DFT results

* spinel MgGa2O4 [Fd-3m]: PBE calculated smallest direct gap 3.092 eV
* MgGa2GeN4 [I-4], (110) in-plane biaxial strain of +1.5%: PBEsol lattice constant c 9.235 Å, density 5.148 g/cm³, mean distance to the nearest neighbour 1.930 Å, shortest distance from Mg to its first shell of neighbours 2.056 Å, longest distance from Mg to its first shell of neighbours 2.068 Å, strain normal to the (110) plane -0.790 %
* Mg5ZnO6 [P31m]: PBEsol lowest optical phonon at the zone centre (negative if imaginary) 152.6 cm⁻¹, mean electronic relative permittivity 3.211, long-wavelength refractive index (mean over directions) 1.792, birefringence (extraordinary less ordinary index) 0.027
* Co3NiSi8 [Cmmm]: PBE volume 12.9 Å³ per atom
* BiVTe4 [Pmn21], cell parameters taken from BiTaTe4: PBE+D3(BJ) calculated band gap 0.00 eV
* Si5Ge2CSn2 [Imm2], at a pressure of 6 GPa: PBEsol density of states at the Fermi level 0.133 states/eV per atom
* CdZnS2 [P63mc], (10-10) in-plane biaxial strain of +2%: MACE-MPA-0+D3(BJ) (machine-learned potential) volume 22.7 Å³ per atom
* LiNb2AgO6 [R32]: PET-OMat-S (machine-learned potential) (remark: without LO-TO splitting) highest zone-center phonon frequency 834 cm⁻¹
* AlTaO4 [P21]: PBEsol density 7.670 g/cm³, mean distance to the nearest neighbour 1.907 Å, lattice constant a 4.897 Å, lattice constant b 4.736 Å, lattice constant c 5.115 Å, β of the conventional cell 97.05 ° [observed: AlTaO4 (alumotantite, Pbcn): density 7.47 g/cm³]
* WMoTe4 [P-6m2], +0.8% biaxial strain in the (0001) plane: GW (G0W0 from PBE) calculated band gap 1.00 eV
* ZnTe [F-43m], -1.5% uniaxial strain along [110]: PBE density 5.471 g/cm³, mean distance to the nearest neighbour 2.665 Å, shortest distance from Te to its first shell of neighbours 2.665 Å, longest distance from Te to its first shell of neighbours 2.674 Å, mean transverse strain 0.401 % [observed: unstrained ZnTe (F-43m): density 5.6 g/cm³]
* GaAl5P3As3 [P3m1], (0001) in-plane biaxial strain of -2%: PBEsol+D3(BJ) volume 20.6 Å³ per atom
* Na2MnCl4 [Pbam], nonmagnetic calculation: r2SCAN (remark: doubtful: it includes the strain energy of another functional's geometry) energy relative to the ferromagnetic start 3515 meV per Mn atom
* ThSbSe [P4/nmm], on the lattice of ThSbTe: r2SCAN mean distance to the nearest neighbour 3.176 Å, mean distance from the Se site to its 5 nearest neighbours 3.246 Å
* TaNbW2Mo2 [Amm2], -2% strain applied along the [010] axis: PBEsol longest distance from Ta to its first shell of neighbours 2.806 Å, mean transverse strain 0.660 %
* In2GaSb3 [Imm2]: r2SCAN (remark: doubtful: the gap is so narrow that the bands may be crossed or inverted) calculated smallest direct gap 0.035 eV
* LiAg3O2 [Ibam]: PBE volume 14.5 Å³ per atom [observed: volume 14.10 Å³/atom (diffraction)]
* GeSb2S4 [R3m]: rVV10 formation energy -0.35 eV per atom
* Mn2SbPb [P-6m2]: PBE volume 21.3 Å³ per atom
* GaBP2 [P3m1]: LDA (remark: doubtful: the gap is so narrow that the bands may be inverted) mean electron effective mass 0.32 electron masses
* Al2B4N5P [Cm]: r2SCAN+rVV10 volume 10.2 Å³ per atom
* LaCrO3 [R-3c]: PBE (remark: not the ground state) formation energy -2.79 eV per atom [observed: LaCrO3 (Pnma): formation enthalpy -1536 kJ/mol (298.15 K, from solid-state cell emf measured at 875-1175 K)]
* PbAl2TiO6 [P4/mmm]: r2SCAN density 6.749 g/cm³, mean distance to the nearest neighbour 1.967 Å, lattice constant a 3.674 Å, lattice constant c 7.383 Å, mean distance from the Ti site to its 12 nearest neighbours 2.476 Å
* InGaS2 [P-6m2], at a pressure of 1.5 GPa: PBEsol+D3 volume 22.2 Å³ per atom